DFT results

compound & space group & system & experiment & theory & remark & result \\
\hline
Cd$_2$SO$_4$ & P2/c, monoclinic & - & - & SevenNet-l3i5 (machine-learned potential) & doubtful: it relaxed to a cell whose proportions differ from the given one's by over 8% & shear modulus (VRH average) 8.19 GPa; E$_{Hill}$ 21.96 GPa \\
In4PSb3 & Cm & +0.8% biaxial strain in the (010) plane & - & GGA-PBEsol & - & mean atomic volume 32 Å3/atom \\
ZnN$_4$H$_8$Br$_2$ & C2/m, monoclinic & under biaxial strain of +1% in the (001) plane & - & GGA-PBEsol & - & theoretical VBM–CBM gap 4.2 eV \\
Hf$_2$ZrSiO$_8$ & I$\bar{4}$m2, tetragonal & under biaxial strain of +0.75% in the (001) plane & - & r²SCAN & - & electron effective mass m* 0.64 m_0 \\
ordered Si$_{0.5}$Ge$_{0.5}$ & Cm, monoclinic & - & - & GGA-PBE & - & mean atomic volume 22 Å3/atom \\
HfSSe & - & freestanding sheet, +2.4% in-plane biaxial strain & - & LDA & - & energy difference ΔE with respect to the unstrained lattice 11.70 meV/atom; average in-plane stress (tensile positive) 2.093 N/m \\
Nb$_3$MoCrN$_5$ & P3m1, trigonal & external pressure of 6 GPa & - & r²SCAN & - & mean density of states in a window of roughly ±0.2 eV centred on E$_F$ 0.419 states/eV per atom \\
Si$_3$As$_4$ & P31c, trigonal & under biaxial strain of -3.6% in the (0001) plane, other dimensions fixed & - & PET-MAD-S 1.6+D3(BJ) (machine-learned potential) & - & lowest ω$_{opt}$(Γ) (< 0 if imaginary) 58.99 cm^-1 \\
MnCoAl2 & P4/mmm & +2.4% biaxial strain in the (110) plane & - & GGA-PBEsol & - & strain perpendicular to the (110) plane -2.240 % \\
CrN & P-6m2 & +2.25% shear strain between [1-100] and [11-20] & - & GGA-PBE & - & mean density of states in a window of roughly ±0.2 eV centred on E$_F$ 0.712 states/eV per atom; mean carrier speed at the Fermi energy 3.284 10⁵ m/s; energy difference ΔE with respect to the unstrained lattice 3.239 meV/atom; stress in shear 5.680 GPa \\
PtSnNb$_2$Se$_8$ & P3m1, trigonal & - & - & LDA & - & mean density of states in a window of roughly ±0.4 eV centred on E$_F$ 0.392 states/eV per atom \\
ordered Mg$_{0.6}$Zn$_{0.4}$O & I4/mmm, tetragonal & external pressure of 20 GPa & - & r²SCAN+rVV10 & - & theoretical VBM–CBM gap 3.2 eV \\
ordered In$_{0.75}$Ga$_{0.25}$Se & - & freestanding sheet, in-plane uniaxial ε = +1.2%, ⊥ shortest lattice translation & - & HSE06@PBE & - & theoretical minimum vertical band gap 2.093 eV \\
4H-Si & - & - & Si (phase not stated): smallest direct gap = 3.4 eV (4.2 K, at Γ point) & PBE0 & - & theoretical minimum vertical band gap 2.728 eV \\
ordered Rb$_{0.5}$Li$_{0.5}$TaO$_3$ & Fm$\bar{3}$m, cubic & external pressure of 5 GPa & - & GGA-PBEsol & doubtful & m$_h$* (harmonic average over directions) 1.500 m_0 \\
La$_2$O$_2$Te & I4/mmm, tetragonal & under biaxial strain of +2% in the (001) plane, other dimensions fixed & - & GGA-PBE & without LO-TO splitting & ω$_{max}$(Γ) 380 cm^-1 \\
Ag$_5$PS$_4$Cl$_2$ & Amm2, orthorhombic & under biaxial strain of +0.8% in the (010) plane & Ag5PS4Cl2 (Amm2): a = 7.44, b = 11.17, c = 6.3 Å (single crystal, 296 K, single-crystal X-ray diffraction, on the paper's own axes) & GGA-PBE & - & a 7.507 Å; cell length b 11.16 Å; lattice constant c 6.403 Å; mass density 4.765 g/cm^3; mean nearest-neighbour (NN) spacing 2.353 Å; shortest Cl nearest-neighbour distance 2.616 Å \\
IrCuAl6 & P-6m2 & - & - & WC & doubtful: it includes the strain energy of another functional's geometry & formation energy -0.3 eV/atom \\
Pb$_3$Sn$_2$ZnSe$_6$ & P4mm, tetragonal & - & - & PET-MAD-S 1.6 (machine-learned potential) & - & formation energy -0.5 eV/atom \\
BaSnO$_2$ & P4mm, tetragonal & under biaxial strain of -2.25% in the (001) plane, other dimensions fixed & - & PET-OMAD-S (machine-learned potential) & - & energy difference ΔE with respect to the unstrained lattice 11.20 meV/atom; average in-plane stress (σ$_{xx}$ + σ$_{yy}$)/2 (tensile > 0) -4.811 GPa \\
MgSO$_4$ & Cmcm, orthorhombic & - & - & HSE06@PBE & - & theoretical VBM–CBM gap 7.7 eV \\
h-BN & - & +0.8% strain applied along the [1$\bar{1}$00] axis & unstrained BN (hexagonal, P63/mmc): band gap = 6.0 eV & GW (G0W0 from PBE) & - & theoretical VBM–CBM gap 5.0 eV \\
Cu$_2$SiO$_4$ & I4$_1$/amd, tetragonal & under biaxial strain of +2.4% in the (001) plane, other dimensions fixed & - & GGA-PBE & - & mean nearest-neighbour (NN) spacing 1.765 Å; shortest O nearest-neighbour distance 1.675 Å; distance from oxygen to the furthest atom in its first coordination sphere 1.675 Å \\
Ge4TeSe3 & R3m & +2.4% uniaxial strain along [0001] & - & GGA-PBEsol & - & mean atomic volume 23 Å3/atom \\
ordered Mg$_{0.2}$Zn$_{0.8}$S & R3m, rhombohedral & under biaxial strain of +3% in the (0001) plane & - & GGA-PBEsol & - & m$_h$* (harmonic average over directions) 0.463 m_0; energy difference ΔE with respect to the unstrained lattice 14.62 meV/atom; average in-plane stress (σ$_{xx}$ + σ$_{yy}$)/2 (tensile > 0) 3.930 GPa \\
Te$_2$V$_2$O$_9$ & Fdd2, orthorhombic & - & optical gap = 2.0 eV (roughly, from the cutoff near 620 nm, at an unstated temperature, by optical transmission, on a single crystal) & GGA-PBEsol & - & theoretical VBM–CBM gap 2.1 eV \\
B20 CoSi & - & - & bulk modulus = 207 GPa & GGA-PBE & - & bulk modulus K 219 GPa \\
ordered AlP$_{0.25}$As$_{0.5}$Sb$_{0.25}$ & Pmm2, orthorhombic & - & - & GGA-PBEsol & - & distance from phosphorus to the furthest atom in its first coordination sphere 2.415 Å \\
PbS2 & I4/mcm & -1% biaxial strain in the (100) plane & - & r²SCAN & - & lattice constant c 7.477 Å; mass density 6.361 g/cm^3; mean nearest-neighbour (NN) spacing 2.402 Å; shortest S nearest-neighbour distance 2.069 Å; distance from sulfur to the furthest atom in its first coordination sphere 2.069 Å; strain perpendicular to the (100) plane 1.186 % \\
MnCoFe4O8 & F-43m & - & Co0.5Mn0.5Fe2O4 (Fd-3m): saturation moment per atom = 0.53 μB (nanostructure, 4.2 K, VSM to 12 T) & r²SCAN & - & net magnetic moment μ 0.9 μB/atom \\
ZrMoN$_2$ & P$\bar{6}$m2, hexagonal & under biaxial strain of +0.5% in the (0001) plane & - & GGA-PBEsol & - & mean atomic volume 13 Å3/atom \\
PtAl$_7$ & R$\bar{3}$m, rhombohedral & - & - & EAM (force field) & doubtful: it relaxed to a cell whose proportions differ from the given one's by over 8% & lowest ω$_{opt}$(Γ) (< 0 if imaginary) 40.88 cm^-1 \\